Computed values

## Zr2CSe MAX phase
phonons alone in r2SCAN, at 300 K results
electron λ_mfp (300 K, r2SCAN): 20.3 nm

## Ag2AlBS4 (space group I-4)
DFT-HSE06 results
calculated energy band gap: 3.23 eV

## Na2Au2Sn (space group R-3m)
DFT-r2SCAN results
net magnetization: 0.00 Bohr magnetons per atom

## RbInW2O8 (space group P-3m1)
DFT-r2SCAN results
volume: 18.9 A^3/atom
measured: volume = 18.70 Å³/atom (diffraction)

## CsMgSb (space group P63/mmc)
r2SCAN+rVV10 results
static εr: 10.4

## GaSn2Br5 (space group P21/c)
r2SCAN+rVV10 results
E_f: -0.74 eV/atom

## PdBi2 (space group P-3m1)
r2SCAN+rVV10 results
E_f: -0.15 eV/atom

## Li5Pt3Sb3 (space group P3m1)
DFT-r2SCAN results
hyperbolic bandwidth: 0.44 eV
chroma: 14
lightness index L*: 69
CIELAB a*: 11
color coordinate b*: 9
smallest principal value of ħω_p: 0.63 eV

## LiGe2SbTe4 (space group Cmmm), temperature: 300
PET-OMAD, anharmonic (SCPH) (on a structure that the potential relaxed and DFT didn't) results
lowest static phonon frequency in the supercell at 300 K (SCPH, machine-learned potential): -5 cm-1
static ω of the softest cell-doubling phonon (T = 300 K, SCPH, ML potential): 29 cm-1
static-limit frequency of the softest q = 0 optical phonon (if polar) at 300 K from SCPH with a machine-learned force field: -5 cm-1
lattice anharmonicity σ from SCPH calculations at 300 K with a machine-learned force field: 0.40
vibrational contribution to the free energy at 300 K by SCPH with a machine-learned force field (MLFF): -60.3 meV atom⁻¹
temperature above which the structure is dynamically stable by SCPH with a machine-learning interatomic potential: 310 K

## KSnSb (space group P63mc)
r2SCAN+rVV10 results
E_f: -0.40 eV/atom

## LaScGeH (space group I4/mmm)
DFT-PBEsol results
ρph(300 K) along the most conductive axis: 38.78 μΩ·cm
ratio of the largest to the smallest principal resistivity: 1.35
Ziman resistivity ρe-ph at T = 77 K: 6.83 μΩ·cm
phonon-limited (1/ρ)(dρ/dT) at T = 300 K: 0.38 % per K
Drude transport lifetime τtr at T = 300 K: 18.4 fs
plasma frequency (PBEsol): 2.38 eV

## SrGaN (space group P4/nmm)
DFT-PBEsol results
ratio of the largest to the smallest principal resistivity: 3.69
ρph(300 K) along the most conductive axis: 21.84 μΩ·cm
300 K nanowire resistivity for a square cross section 8 nm on a side: 37.9 μΩ·cm
Drude transport lifetime τtr at T = 300 K: 14.5 fs
plasma frequency (PBEsol): 3.42 eV
Ziman resistivity ρe-ph at T = 77 K: 5.33 μΩ·cm

## BaCdTe2 (space group P21/c)
r2SCAN+rVV10 results
E_f: -1.25 eV/atom

## BaAgP (space group P63/mmc)
r2SCAN+rVV10 results
calculated density: 5.95 g/cm3
energy relative to the most stable decomposition products: -62 meV atom⁻¹
cohesive energy (E_coh): 3.87 eV/atom

## ZrNi2Zn (space group Fm-3m)
derived from r2SCAN and from harmonic phonons (PBEsol) results
harmonic heat capacity at 298 K by PBEsol, per volume: 2.85 MJ/(m³·K)

## YB6 (space group Pm-3m), compare: mixture
BEEF-vdW results
BEEF-vdW formation energy: -0.397 eV/atom
BEEF-vdW ensemble standard deviation of the formation energy: 0.061 eV/atom
ensemble uncertainty of the reaction energy for formation from the competing phases: 39 meV atom⁻¹
ensemble fraction with E < E(competing-phase mixture): 13 %